| crystal | space group | system | functional | remark | result | expt. |
|---|---|---|---|---|---|---|
| Pt6GeSi2 | P-62m | ε_biax = -2% in the (0001) plane | AM05 | - | density of states within about 0.2 eV of the Fermi level 0.237 states/eV per atom | - |
| ScAlTa2O8 | Imm2 | - | LAK | - | hole mass (harmonic mean over directions) 2.086 m_e | - |
| antimony(III) iodide | P6_3 | - | PET-OMat-S+D3(BJ) (machine-learned potential) | - | volume 41 Å³/atom | SbI3 (R-3): volume 42.20 Å³/atom (diffraction) |
| silicon dioxide | Pna2_1 | - | RPBE | - | computed band gap 5.8 eV | SiO2 (quartz, P3121): band gap 9.0 eV (approximate) |
| cobalt disilicide | I4/mmm | - | DFT-r2SCAN | - | volume 12 Å³/atom | CoSi2 (Fm-3m): volume 12.87 Å³/atom (diffraction) |
| zinc-blende gallium(III) arsenide | F-43m | +2.25% [110]/[001] shear strain | DFT-PBEsol | - | lowest optical phonon at the zone centre (negative if imaginary) 264.6 cm⁻¹ | - |
| Ta2W2GeSi7 | Imm2 | - | DFT-r2SCAN | - | density of states within about 0.4 eV of the Fermi level 0.239 states/eV per atom | - |
| NbHf7Si8 | Pmmm | - | DFT-PBEsol | - | formation energy -0.5 eV/atom | - |
| boron monophosphide | P-6m2 | - | DFT-PBEsol | - | density 3.400 g/cm³; mean distance to the nearest neighbour 2.173 Å; lattice constant a 2.975 Å; lattice constant c 2.663 Å; shortest distance from B to another atom 2.173 Å | BP (sphalerite, F-43m): density 2.89 g/cm³ (300 K, pycnometry) |
| SrLaFeTiO6 | F-43m | uniaxial strain ∥ [111]: +1.5%, transverse dimensions constant | CHGNet 0.3.0 (machine-learned potential) | - | energy relative to the unstrained cell -1.248 meV/atom; uniaxial stress, positive in tension 1.787 GPa | - |
| MnFePd3Pt3 | P2/m | - | DFT-PBEsol | - | density 14.78 g/cm³; mean distance to the nearest neighbour 2.705 Å; lattice constant a 5.438 Å; lattice constant b 3.857 Å; lattice constant c 5.440 Å; β of the conventional cell 90.13 ° | - |
| ordered Hf0.5Zr0.5Ni3 | P-6m2 | +1% [11-20] uniaxial strain | PET-OMat-S (machine-learned potential) | - | volume 13 Å³/atom | - |
| ReO3-type tungstic oxide | - | - | DFT-PBE | - | formation energy -2.1 eV/atom | formation enthalpy -843 kJ/mol (ReO3 type) |
| Cd6SSe4Te | P3m1 | - | Stillinger-Weber (force field) | - | lowest optical phonon at the zone centre (negative if imaginary) 33.11 cm⁻¹ | - |
| LiNbO3-type lithium metatantalate | - | ε_biax = -3% in the (0001) plane | PET-OMat-S (machine-learned potential) | - | energy relative to the unstrained cell 14.54 meV/atom; mean in-plane stress, positive in tension -7.521 GPa | - |
| Cd3S2Se | P-3m1 | +1.5% biaxial strain in the (10-10) plane, other dimensions held | DFT-PBEsol | - | mean distance to the nearest neighbour 2.742 Å; shortest distance from Se to its first shell of neighbours 2.812 Å; longest distance from Se to its first shell of neighbours 2.826 Å | - |
| NiCu7 | Cmmm | - | EAM (force field) | without LO-TO splitting | highest zone-center phonon 286 cm-1 | - |
| tetragonal BaNi2As2 | I4/mmm | +0.75% biaxial strain in the (001) plane | MACE-MPA-0 (machine-learned potential) | - | volume 20 Å³/atom | - |
| Mg2Cd2Se3Te | P3m1 | +3.6% biaxial strain in (0001), no Poisson relaxation | PBE0 | - | computed band gap 2.4 eV | - |
| lithium iodide | P6_3mc | - | GW (G0W0 from PBE) | - | computed band gap 6.4 eV | LiI (P63mc): optical gap 6.12 eV (film, exciton spectrum) |
| W2MoHfSi5 | Cm | - | LAK | - | density of states within about 0.2 eV of the Fermi level 0.036 states/eV per atom | - |
| TaNb2VC2 | Cm | +3.6% [100] uniaxial strain | DFT-r2SCAN | - | longest distance from Ta to its first shell of neighbours 2.171 Å; mean transverse strain -1.131 % | - |
| MnRhGe | P-62m | -2% [1-100] uniaxial strain | DFT-PBEsol | - | magnetic moment 1.3 μB/atom | - |
| Nb3W3PtAl | R3 | - | revPBE | - | formation energy -0.2 eV/atom | - |